According to PBEsol, TiN (titanium nitride) (-2% biaxial strain parallel to (111)) has a density of states within about 0.2 eV of the Fermi level of 0.390 states/eV per atom, a mean Fermi velocity of 7.407 10⁵ m/s, an energy relative to the unstrained cell of 14.09 meV/atom and a mean in-plane stress, positive in tension of -12.53 GPa.
At the LDA level, Ni10SnSb (C2/m) (remark: doubtful: it includes the strain energy of another functional's geometry) shows an energy of mixing from Ni5Sb and Ni5Sn in the Cmmm structure of -4.980 meV/atom.
According to PBEsol, TiMoNiAu (P4mm) has a lowest optical phonon at the zone centre (negative if imaginary) of 114.1 cm⁻¹.
According to PBEsol, Pd7Te (Fm-3m) (remark: without LO-TO splitting) has a highest zone-center phonon of 221 cm⁻¹.
At the Stillinger-Weber (force field) level, ordered CdS0.75Se0.25 (Pmm2) shows a volume of 25.5 Å³ per atom.
According to WC, Al2PSb (R3m) (remark: doubtful: it includes the strain energy of another functional's geometry) has a formation energy of -0.29 eV per atom.
According to HSE06, low-temperature orthorhombic sodium cyanide (Pmmn) has a density of 1.675 g/cm³, a mean distance to the nearest neighbour of 1.609 Å, a lattice constant a of 3.640 Å, a lattice constant b of 5.497 Å, a lattice constant c of 4.856 Å and a mean distance from the Na site to its 8 nearest neighbours of 2.705 Å. In experiments on it, a = 3.621, b = 5.446, c = 4.823 Å (5 K, neutron powder diffraction, on the paper's own axes). In experiments on NaCN (Fm-3m), the density is 1.6 g/cm³ (298 K).
At the PBEsol level, Ga6InP7 (R3m) (at 2 GPa) (remark: doubtful) shows a mean electronic relative permittivity of 10.63 and a long-wavelength refractive index (mean over directions) of 3.260.